[r2SCAN+rVV10] PdNb2S6 (C2/m), +2% uniaxial strain along [010], other dimensions held: N(E) within ~0.2 eV of EF = 0.107 states/eV per atom
[DFT (PBEsol)] TcPt3O6 (Cmmm), under biaxial strain of +1.5% in the (010) plane: N(E) within ~0.2 eV of EF = 0.430 states/eV per atom, E_strain = 5.497 meV atom⁻¹, average in-plane stress (σxx + σyy)/2 (tensile > 0) = 5.326 GPa
[LAK] SnSTe (P21/m): N(E) within ~0.2 eV of EF = 0.140 states/eV per atom
[PBEsol+U] delafossite PdCoO2 (R-3m), -2% uniaxial strain along [0001]: N(E) within ~0.2 eV of EF = 0.113 states/eV per atom, E_strain = 6.695 meV atom⁻¹, uniaxial stress (tension positive) = -10.68 GPa
[optB88-vdW] Zr3Ti3Sn2Ga (P-62m): N(E) within ~0.2 eV of EF = 0.890 states/eV per atom
[r2SCAN meta-GGA] Sc2Co2Al (Immm): N(E) within ~0.2 eV of EF = 0.787 states/eV per atom, Voigt–Reuss–Hill shear modulus = 39.13 GPa, aggregate Young's modulus Y (VRH) = 106.2 GPa, Poisson's ratio (Voigt–Reuss–Hill average) = 0.356, aggregate compressional wave velocity VP = 5.937 km s⁻¹, polycrystalline transverse sound velocity = 2.804 km s⁻¹
[MS-PBEl] In4GeTe3 (I4/mmm): N(E) within ~0.2 eV of EF = 0.339 states/eV per atom
[WC] Zr2Rh (I4/mmm): N(E) within ~0.2 eV of EF = 0.811 states/eV per atom, average vF = 3.394 10⁵ m/s
[MS1] La2Ni4CuSi3 (P-4m2), under biaxial strain of -1.5% in the (110) plane: N(E) within ~0.2 eV of EF = 0.650 states/eV per atom, E_strain = 1.671 meV atom⁻¹, average in-plane stress (σxx + σyy)/2 (tensile > 0) = -1.520 GPa
[DFT (PBEsol)] TaIrNi2 (P4/mmm): N(E) within ~0.2 eV of EF = 0.361 states/eV per atom, average vF = 2.540 10⁵ m/s, Voigt–Reuss–Hill shear modulus = 133.2 GPa, aggregate Young's modulus Y (VRH) = 344.5 GPa, stiffness matrix element C11 = 423.1 GPa, stiffness matrix element C12 = 241.6 GPa
[r2SCAN meta-GGA] WN (P63/mmc): N(E) within ~0.2 eV of EF = 0.497 states/eV per atom
[HSEsol] Ni3Sn4 (C2/m), -2.4% axial strain in the [100] direction (remark: doubtful: the average over energy may be far from the value at the Fermi level itself, and can even change the other way): N(E) within ~0.2 eV of EF = 0.315 states/eV per atom
[rSCAN] TiFeGe (P63/mmc): N(E) within ~0.2 eV of EF = 0.810 states/eV per atom
[HSE06 hybrid DFT] Ni2InSn2 (P3m1): N(E) within ~0.2 eV of EF = 0.324 states/eV per atom
[TASK] Ni3AgCuGa3 (Pmm2), at 4 GPa: N(E) within ~0.2 eV of EF = 0.430 states/eV per atom
[DFT (PBEsol)] Cs2CrClBr5 (I4mm), under biaxial strain of +2.4% in the (001) plane: N(E) within ~0.2 eV of EF = 1.121 states/eV per atom, spin polarisation near the Fermi level = 71.90 %, maximum local spin moment = 2.075 μB, E_strain = 1.321 meV atom⁻¹, average in-plane stress (σxx + σyy)/2 (tensile > 0) = 0.212 GPa
[DFT-LDA] Fe2PtNi5 (Cmmm): N(E) within ~0.2 eV of EF = 0.883 states/eV per atom, spin polarisation near the Fermi level = -60.44 %, maximum local spin moment = 2.803 μB
[DFT-LDA] Mn3Si (Fm-3m) (remark: doubtful): N(E) within ~0.2 eV of EF = 0.916 states/eV per atom, average vF = 1.740 10⁵ m/s, spin polarisation near the Fermi level = 83.97 %, maximum local spin moment = 2.523 μB [experimental value: ordered moment = 1.72 μB (for Mn, the larger of two Mn sites' moments, at a low temperature, by neutron diffraction, on a single crystal)]
[rSCAN] Hf3Nb3Ge2Si (P-62m): N(E) within ~0.2 eV of EF = 0.502 states/eV per atom
[DFT-LDA] ZnHg2SSe2 (P3m1), at 6 GPa: N(E) within ~0.2 eV of EF = 0.393 states/eV per atom
[OFR2] triiron aluminide (Fe3Al) (I4/mmm), under biaxial strain of -2% in the (001) plane: N(E) within ~0.2 eV of EF = 0.776 states/eV per atom, spin polarisation near the Fermi level = -57.47 %, maximum local spin moment = 2.334 μB [experimental value: unstrained Fe3Al (D03, Fm-3m): ordered moment = 1.46 μB (for Fe, Fe1 site)]
[DFT-LDA] Mn4CuAl5 (P4/mmm): N(E) within ~0.2 eV of EF = 0.537 states/eV per atom, spin polarisation near the Fermi level = -33.81 %, maximum local spin moment = 2.088 μB, magnetocrystalline anisotropy energy (positive for an easy axis) = 0.133 meV atom⁻¹, magneto-crystalline anisotropy energy (MAE) per volume (positive values favour an easy axis) = 1.673 MJ/m³, μ_orb of the most magnetic element = 0.048 μB
[DFT (PBEsol)] TiMo5 (Cmmm): N(E) within ~0.2 eV of EF = 0.471 states/eV per atom, Voigt–Reuss–Hill shear modulus = 110.0 GPa, aggregate Young's modulus Y (VRH) = 287.9 GPa, Poisson's ratio (Voigt–Reuss–Hill average) = 0.309, aggregate compressional wave velocity VP = 6.452 km s⁻¹, polycrystalline transverse sound velocity = 3.391 km s⁻¹
[DFT-LDA] SrCoCdGa2 (P4/mmm), with the lattice vectors of SrCoZnGa2: N(E) within ~0.2 eV of EF = 0.661 states/eV per atom, maximum local spin moment = 0.000 μB